Calculated properties

| Crystal | Space group | Case | Theory | Remark | Result | experimental value |
|---|---|---|---|---|---|---|
| Ca3GeS | Imma | -4.5% uniaxial strain along [010] | HSE06@PBE | - | computed smallest direct gap 1.103 eV | - |
| AsNbS4 | I-4, tetragonal | - | r²SCAN+D3(BJ) | - | volume 25.8 Å³/atom | - |
| Pd | Fm-3m | - | GFN1-xTB (tight binding) | - | energy relative to the hcp structure -11.10 meV/atom | - |
| Zr2S3Se | P-3m1 | on the lattice of Mo2S3Se | PBE+D3(BJ) | - | density of states within about 0.4 eV of the Fermi level 0.546 states/eV per atom | - |
| rhombohedral Al4C3 | - | (0001) plane strained biaxially by +1.6% | PBE+D3 | - | volume 11.7 Å³/atom | unstrained Al4C3 (R-3m): volume 11.42 Å³/atom (diffraction) |
| delta-MoN | P6_3mc, hexagonal | - | rev-vdW-DF2 | - | density of states within about 0.4 eV of the Fermi level 0.396 states/eV per atom | - |
| Cu7InO4 | C2/m, monoclinic | (001) plane strained biaxially by +2.25%, remaining dimensions unchanged | r2SCAN | - | computed band gap 0.76 eV | - |
| Sc2TaNbO8 | P2 | - | PBEsol | - | computed band gap 3.72 eV | - |
| ordered Mg0.25Zn0.75O | C2/m, monoclinic | - | rigid-ion Morse (force field) | without LO-TO splitting | top optical phonon 715 cm-1 | - |
| Ga8CuY2 | P4/mmm, tetragonal | - | PBE | - | volume 18.9 Å³/atom | - |
| ScAl3C3 | P-6m2 | - | PBEsol | without LO-TO splitting | top optical phonon 715 cm-1 | - |
| Ge3C5 | P-43m, cubic | - | r2SCAN | - | computed smallest direct gap 1.921 eV | - |
| RuLaSi | P4/nmm, tetragonal | - | PBEsol | - | volume 20.8 Å³/atom | volume 20.92 Å³/atom (diffraction) |
| InB7N8 | Amm2, orthorhombic | - | rev-vdW-DF2 | - | longest distance from N to its first shell of neighbours 1.569 Å | - |
| Eu4CoSn | F-43m | - | PBE+U | - | energy of formation -0.10 eV/atom | - |
| GaTe | - | ultrathin sheet | PBE+D3 | - | mean in-plane Young's modulus of the sheet 55.37 N/m | - |
| In2Pd2AuNi | P3m1, trigonal | - | PBEsol | - | density of states within about 0.2 eV of the Fermi level 0.439 states/eV per atom | - |
| WS2 | P6_3/mmc, hexagonal | (0001) plane strained biaxially by +2.4% | GFN1-xTB (tight binding) | - | lowest optical phonon at the zone centre (negative if imaginary) 22.29 cm⁻¹ | - |
| tetradymite-type Sb2SeTe2 | R-3m | +2% biaxial strain in the (0001) plane | LDA | - | lowest optical phonon at the zone centre (negative if imaginary) 50.35 cm⁻¹ | - |
| σ-Ni2P2O7 | - | (001) plane strained biaxially by +2% | PBE+U | not the ground state | net moment 0.36 μB/atom | - |
| wurtzite ZnS | P63mc | +2% biaxial strain in the (10-10) plane | PBE | - | energy relative to the unstrained cell 5.848 meV/atom; mean in-plane stress, positive in tension 2.458 GPa | - |
| Ba2ZrPbO6 | Fm-3m | +2% biaxial strain in the (111) plane | HSE06@PBE | - | computed smallest direct gap 3.799 eV | - |
| HgZnSTe | R3m | - | PET-OMat-S (machine-learned potential) | - | bulk modulus 45 GPa | - |
| AlFe2Mn | R-3m, rhombohedral | (11-20) plane strained biaxially by +2% | WC | - | computed band gap 0.00 eV | - |